According to PBEsol with the coupling to phonons, orthorhombic Pb3Sn2 (Cmcm) has a linear specific heat coefficient of 14.32 mJ/(mol K²).
At the HSE level, tetragonal Cs2ZnPb (P4_2/m) shows a theoretical electronic band gap of 0.6 eV.
According to a photodiode's simulation (drift-diffusion, with HSE06's gap and AMSET on r2SCAN's bands), monoclinic La2ZnSnO6 (P2_1/c) (wavelength: 193, thickness: 2000, diameter: 50, bias: 3, gap: HSE06, bands: semilocal) has a bandwidth (BW) as a photodiode of 3.48 GHz, a QE (λ = 193 nm) of 100 %, a bandwidth-efficiency product (BEP) of 3.48 GHz and a J_sat of 524.7 A/cm².
According to AMSET without the carriers' screening of phonons (r2SCAN's bands fitted to HSE06's, with spin-orbit coupling), triclinic Y3AgCuAuTe6 (P1) has a Fröhlich scattering fraction for holes in the impurity-free crystal at 900 K of 97 %, a ratio of the maximum p-type power factor along the best axis to the worst-axis power factor at the same carrier concentration (AMSET, 900 K) of 1.1, a maximum p-type power factor along the best axis at 900 K from AMSET of 13.8 μW/(cm K²), an AMSET electrical conductivity at 900 K for a hole concentration of 10¹⁹ cm⁻³ of 38 S/cm and a hole mobility at p = 10¹⁹ cm⁻³ and 900 K (AMSET) of 24 cm² V⁻¹ s⁻¹.
At the r²SCAN level, tetragonal CuZnAuSiTe4 (I-4) shows a theoretical density of 6.43 g/cm³, an energy relative to competing phases of 53 meV/atom and a cohesive energy per atom of 3.00 eV/atom.
According to r²SCAN, orthorhombic Pd5Au7 (Cmmm) has a total magnetic moment per atom of 0.0 μ_B/atom.
According to r2SCAN+U, monoclinic Nb2V2O5 (C2/m) has a V/N of 11 Å³ per atom.
According to r²SCAN, the (10-2) surface of triclinic CuGaGeSiAs2P2 (P1) has a surface energy γ of 0.9 J/m^2.
According to r²SCAN, rhombohedral Nb6ON (R-3) has a total magnetic moment per atom of 0.0 μ_B/atom.
At the r²SCAN level, Pb4Sn2TaAsO13 (P21) (temperature: 500) shows a max. principal κL (500 K, BTE, r2SCAN) of 1.12 W m-1 K-1, a mean κ_lat at 500 K with no phonon–isotope scattering (r2SCAN phonon BTE) of 1.09 W m-1 K-1, a 4-phonon to total scattering rate ratio for heat-carrying modes (phonon BTE, r2SCAN, 500 K) of 21.4 %, a mean free path above which phonons carry half of the heat at 500 K (Boltzmann transport, r²SCAN) of 1.0 nm, a κL along a at 500 K (BTE, r2SCAN) of 1.08 W m-1 K-1 and a component of the lattice thermal conductivity tensor along b at 500 K (DFT-r2SCAN, BTE) of 1.12 W m-1 K-1.
At the r²SCAN level, trigonal Ti6Al2O (P-3m1) shows an rms Fermi velocity of 1.41 10⁵ m/s, a plasma frequency along the a axis of 1.26 eV, an unscreened plasma frequency along b of 1.26 eV and a plasma frequency for light polarized along c of 1.86 eV.
According to r2SCAN+U, GdFeO3 (R3c) has a total magnetic moment per atom of 0.0 μ_B/atom. In the lab, GdFeO3 (orthoferrite, Pnma) shows a saturation moment per atom of 0.0098 μB (in a saturating field, weak ferromagnetic moment of canted antiferromagnet).
At the r²SCAN level, the (001) surface of tetragonal Ti5C4O (I4/m) shows a work function of 3.6 eV.
At the Boltzmann equation in r2SCAN level, orthorhombic La3AlO6 (Cmc2_1) shows a fraction of the phonon thermal conductivity carried by interband tunneling at 300 K (r2SCAN BTE) of 12.50 %, a r2SCAN Boltzmann-transport lattice thermal conductivity anisotropy (highest/lowest direction) at 300 K of 1.79, a worst-direction phonon thermal conductivity kph at 300 K (Boltzmann transport, r2SCAN) of 2.28 W m-1 K-1, an average frequency-normalised phonon linewidth at 300 K (Boltzmann transport, r2SCAN) of 2.52 % and a Tr(κL)/3 at 300 K from DFT (r2SCAN) and the Boltzmann transport equation of 3.09 W m-1 K-1.
At the a learned potential, quasi-harmonic to first order, on a structure that the potential relaxed and DFT didn't level, cubic Mg3HfNi8Ga4 (Pm-3m) shows a thermal expansion coefficient along the c axis at 300 K from a machine-learned potential of 14.9 ×10⁻⁶ K⁻¹.
At the r2SCAN+rVV10 level, monoclinic C18H5 (P2/m) shows a theoretical density of 1.83 g/cm³, an energy relative to competing phases of 67 meV/atom and a cohesive energy per atom of 6.54 eV/atom.
At the r²SCAN level, tetragonal PdCdAs (I4/mmm) shows a theoretical density of 8.61 g/cm³, a cohesive energy per atom of 3.00 eV/atom and a total DOS at the Fermi energy of 0.267 per eV per atom.
According to r²SCAN, β-HfMo2O8 (C2/c) has a total magnetic moment per atom of 0.0 μ_B/atom.
According to HSE, triclinic Cu3Ta7O19 (P-1) (temperature: 300) has a highest principal lattice thermal conductivity at 300 K from the Peierls–Boltzmann equation with the HSE06 hybrid functional of 4.07 W m-1 K-1, a Tr(κL)/3 of the isotope-pure crystal at 300 K from the phonon Boltzmann equation with HSE06 of 3.39 W m-1 K-1, a Γ_4ph/Γ_total of heat-carrying modes (300 K, BTE, HSE06) of 9.1 %, a phonon mean free path at which the normalized cumulative κL reaches 0.5 (BTE with HSE06, T = 300 K) of 7.5 nm, a lattice contribution to the a-axis thermal conductivity at 300 K (HSE06 + BTE) of 2.73 W m-1 K-1 and a bb component of the lattice thermal conductivity tensor at 300 K (BTE with HSE06 force constants) of 3.20 W m-1 K-1.
According to isotropic Eliashberg theory in r2SCAN, cubic ScTc2 (Fd-3m) has a Tc (isotropic Migdal–Eliashberg) of 13.1 K. In the lab, ScTc2 (P63/mmc) shows a superconducting temperature of 10.9 K.
According to r²SCAN, tetragonal scandium monosilicide (I4_1/amd) has a total magnetic moment per atom of 0.0 μ_B/atom.
At the r2SCANh level, orthorhombic Cs4MgCd2BeAu4Te8 (C222) shows a total (electronic + ionic) dielectric constant of 12.
At the r2SCAN+rVV10 level, the (101) surface of tetragonal CuInGe2N4 (I-4) shows a surface energy γ of 2.0 J/m^2.
At the r2SCAN, with independent particles level, HfReB4 (Pbam) shows an imaginary part of the film's refractive index at 193 nm of 1.99, a real part of the film's complex refractive index at 193 nm of 2.28 and a thickness for OD 3 at 193 nm of 52 nm.
According to r²SCAN, monoclinic Y4GeSi3O14 (Pm) (temperature: 300) has a lattice thermal conductivity along the c axis at 300 K (BTE, r2SCAN) of 6.84 W m-1 K-1.
According to r2SCAN+U, Cu3Co2AlO6 (C2/m) has a theoretical density of 6.05 g/cm³ and an energy relative to competing phases of -5 meV/atom.
At the r²SCAN level, monoclinic Na4B5C5 (Cm) shows a V/N of 10 Å³ per atom.
At the r²SCAN level, Bi4AsO4Te (Cmmm) shows a bulk modulus of 73 GPa.
According to r²SCAN, the (101) surface of triclinic Cs6TlGaSb4 (P-1) has a surface energy γ of 0.1 J/m^2.
At the HSE level, orthorhombic TlF (Pbcm) shows a theoretical electronic band gap of 3.9 eV.
At the r2SCAN+rVV10 level, the (11-20) surface of rhombohedral ZnBe4Te5 (R3m) shows a surface energy γ of 0.5 J/m^2.
According to a fit to the RPA's screening (on r2SCAN's bands), BaAu2SnTe4 (P-421c) has an inverse screening length μ of 1.15 Å⁻¹.